Calculated properties

Sb2O3 in Fd-3m / HSEsol / cell volume per atom: 17.1 Å³/atom; vs lab value: volume 17.10 Å³/atom (diffraction)
lanthanum silicide La$_{5}$Si$_{3}$ in #140 / AM05 / net magnetic moment μ: 0.00 μB/atom
rhodochrosite (manganese(II) carbonate) / BEEF-vdW / elastic stiffness coefficient c$_{33}$: 108 GPa / elastic stiffness coefficient c$_{44}$: 33.6 GPa / elastic stiffness coefficient c$_{66}$: 52.7 GPa; vs lab value: C33 133 GPa (Brillouin scattering), C44 44.5 GPa (Brillouin scattering), C66 66 GPa (Brillouin scattering)
AlB2-type magnesium diboride in #191 / HSE06 / unit-cell edge length a: 3.075 Å / c-axis length: 3.479 Å; vs lab value: a = 3.088, c = 3.521 Å (X-ray diffraction)
ThOSe (thorium oxide selenide) in #129 / RPBE / formation energy from the elements: -2.75 eV atom⁻¹
CsErZnTe3 in Cmcm, on the r2SCAN+rVV10 structure / r²SCANh (remark: 4f levels left out) / calculated direct band gap: 2.23 eV; vs lab value: band gap 2.12 eV (approximate value)
ZnNa$_{2}$Ge$_{2}$Se$_{6}$ in #140, on the r2SCAN+rVV10 structure / G0W0 from PBE / calculated energy gap: 2.55 eV; vs lab value: ZnNa2Ge2Se6 (tetragonal): band gap 2.36 eV
Mn-Sn compound Mn$_{3}$Sn in #194 / BLYP / longitudinal elastic wave velocity: 4.19 km/s / transverse sound velocity v$_{t}$: 2.26 km/s / θ$_{D}$: 301 K
KAl$_{3}$S$_{2}$O$_{14}$H$_{6}$ in #166 / vdW-DF2 / longitudinal elastic wave velocity: 6.83 km/s / transverse sound velocity v$_{t}$: 4.23 km/s / θ$_{D}$: 635 K
chromium silicide Cr$_{5}$Si$_{3}$ in #140 / PBE0 / spin moment per Cr atom: 3.20 μB / spin moment per Si atom: 0.02 μB
hexagonal La2O3 in P-3m1 / revPBE / cell volume per atom: 17.0 Å³/atom; vs lab value: La2O3 (Ia-3): volume 18.62 Å³/atom (diffraction)
Sr3Ga3TaSi2O14 in P321 / revPBE (remark: of the electrons alone, at long wavelengths) / index of refraction: 1.84 / Δn: 0.0668
alpha-zinc orthosilicate / r²SCAN0 / cell volume per atom: 12.2 Å³/atom; vs lab value: volume 12.52 Å³/atom (diffraction)
α-BiB3O6 in C2 / HSEsol / unit-cell edge length a: 6.981 Å / lattice parameter b: 5.157 Å / c-axis length: 6.513 Å / β: 105.25 °; vs lab value: a = 7.116, b = 4.993, c = 6.508 Å (monoclinic, crystal structure from earlier work, on the paper's own axes)
BaCuSF (barium copper sulfide fluoride) in #129 / PBEsol / unit-cell edge length a: 4.035 Å / c-axis length: 8.962 Å; vs lab value: a = 4.123, c = 9.033 Å
WB$_{4}$ (tungsten tetraboride) in #194 / revTPSS / aggregate shear modulus: 221 GPa / E (polycrystalline average): 536 GPa / orientation-averaged Poisson's ratio: 0.213 / elastic stiffness coefficient c$_{11}$: 580 GPa / elastic stiffness coefficient c$_{12}$: 135 GPa / elastic stiffness coefficient c$_{13}$: 108 GPa